1. Al4AgPtY2 (Amm2): r²SCAN electrons per atom (filled shells, Y 4d) 2.2, band centre from the Fermi level (filled shells, Y 4d) -2.40 eV, electrons per atom (filled shells, Pt 5d) 9.0, band centre from the Fermi level (filled shells, Pt 5d) -4.07 eV, electrons per atom (filled shells, Ag 4d) 9.6, band centre from the Fermi level (filled shells, Ag 4d) -6.07 eV
2. β-Ca2(SO4)2·H2O: r²SCAN volume 12.0 Å³/atom; vs experiment: Ca2H2S2O9 (C2): volume = 11.76 Å³/atom (diffraction)
3. CuCa5O6 (C2/m): r²SCAN+U net moment 0.00 μB/atom
4. VTlI4 (P-1): r²SCAN+U+rVV10 net moment 0.33 μB/atom